Computed values

ZnGa2SnN4 (space group Pm)
functional: SOGGA11
atomic volume: 12.4 A^3/atom

PtRh4 (space group I4/m)
functional: r2SCAN meta-GGA
atomic volume: 14.0 A^3/atom

orthorhombic Ni₃PdRu₂GeSi₂ (space group Ama2, no. 40)
functional: r2SCAN meta-GGA
atomic volume: 12.4 A^3/atom

cubic TlLi₃ (space group Fm-3m, no. 225)
functional: HSE06 hybrid DFT
atomic volume: 18.3 A^3/atom
expt.: volume 18.55 Å³/atom (diffraction)

orthorhombic PtTi₂SiGe (space group Pmc2₁, no. 26)
functional: PET-OMat-S (machine-learned potential)
atomic volume: 15.5 A^3/atom

orthorhombic Cu₄V₃Ta (space group Pmm2, no. 25)
functional: r2SCAN meta-GGA
atomic volume: 13.2 A^3/atom

tetragonal Ag₂Ni₅Zr (space group I4/mmm, no. 139)
functional: r2SCAN meta-GGA
atomic volume: 13.3 A^3/atom

CoPd5 (space group Cmmm)
functional: DFT-LDA
atomic volume: 13.6 A^3/atom

orthorhombic Cu₃AsSe₄ (space group Fmm2, no. 42)
functional: PET-MAD-S 1.6 (machine-learned potential)
atomic volume: 21.4 A^3/atom

orthorhombic Zn₄PdPtScLa (space group Amm2, no. 38)
functional: r2SCAN meta-GGA
atomic volume: 18.3 A^3/atom

monoclinic Sb₂SSeTe (space group C2/m, no. 12), (100) in-plane biaxial strain of -3%
functional: rev-vdW-DF2
atomic volume: 27.4 A^3/atom

rhombohedral MoHfCN (space group R3m, no. 160)
functional: r2SCAN meta-GGA
atomic volume: 11.1 A^3/atom

orthorhombic NbTlF₈ (space group Amm2, no. 38)
functional: r2SCAN meta-GGA
atomic volume: 13.5 A^3/atom

hexagonal VC (space group P6₃/mmc, no. 194), starting prototype: NiAs
functional: vdW-DF
atomic volume: 9.8 A^3/atom
expt.: VC (Fm-3m): volume 9.14 Å³/atom (diffraction)

Hf2GeAs3 (space group P-4m2)
functional: DFT (PBEsol)
atomic volume: 18.2 A^3/atom

trigonal OsNb₂ (space group P-3m1, no. 164)
functional: OFR2
atomic volume: 16.2 A^3/atom

trigonal ordered YAs₀.₅Sb₀.₅ (space group P3m1, no. 156)
functional: DFT (PBEsol)
atomic volume: 26.6 A^3/atom

cubic Al₄CoMnO₈ (space group F-43m, no. 216)
functional: r2SCAN+rVV10
remark: not the ground state
atomic volume: 9.6 A^3/atom

rhombohedral Zn₆CdSe₇ (space group R3m, no. 160)
functional: HSE06 hybrid DFT
atomic volume: 23.9 A^3/atom

1T-PdSe₂ (space group P-3m1, no. 164), under uniaxial strain of +2% in the [1-100] direction
functional: DFT-LDA
atomic volume: 18.8 A^3/atom
expt.: unstrained PdSe2 (Pbca): volume 21.20 Å³/atom (diffraction)

CsAlSe2 (space group C2/c)
functional: SCAN
atomic volume: 34.3 A^3/atom

tetragonal Pb₅SSe₃Te (space group I4mm, no. 107)
functional: MACE-MPA-0 (machine-learned potential)
atomic volume: 31.0 A^3/atom

AsO (space group C2/c), at 3 GPa
functional: rev-vdW-DF2
atomic volume: 15.5 A^3/atom

pyrochlore V₂Lu₂O₇, opposite spins on successive (001) layers
functional: r2SCAN meta-GGA
atomic volume: 11.1 A^3/atom

cubic In₂HgO₄ (space group Fd-3m, no. 227)
functional: DFT-LDA
atomic volume: 13.9 A^3/atom

trigonal SnCdS (space group P3m1, no. 156), (0001) in-plane biaxial strain of +2.4%
functional: DFT (PBEsol)
atomic volume: 23.5 A^3/atom

Ga2TeS (space group P-3m1)
functional: BEEF-vdW
atomic volume: 28.6 A^3/atom

trigonal ordered Cs₁.₅Na₁.₅P (space group P3m1, no. 156)
functional: HSE06 hybrid DFT
atomic volume: 38.6 A^3/atom

orthorhombic Pb₄Pd₄La₃ (space group Immm, no. 71)
functional: DFT (PBEsol)
atomic volume: 24.4 A^3/atom

orthorhombic InScSi₂O₇ (space group Imma, no. 74), (001) in-plane biaxial strain of -3%
functional: r2SCAN meta-GGA
atomic volume: 9.0 A^3/atom

tetragonal Sn₂CaBaO₆ (space group P4/mmm, no. 123)
functional: SCAN+rVV10
atomic volume: 13.4 A^3/atom

orthorhombic Zr₂SrBaO₆ (space group Amm2, no. 38)
functional: DFT (PBEsol)
atomic volume: 14.4 A^3/atom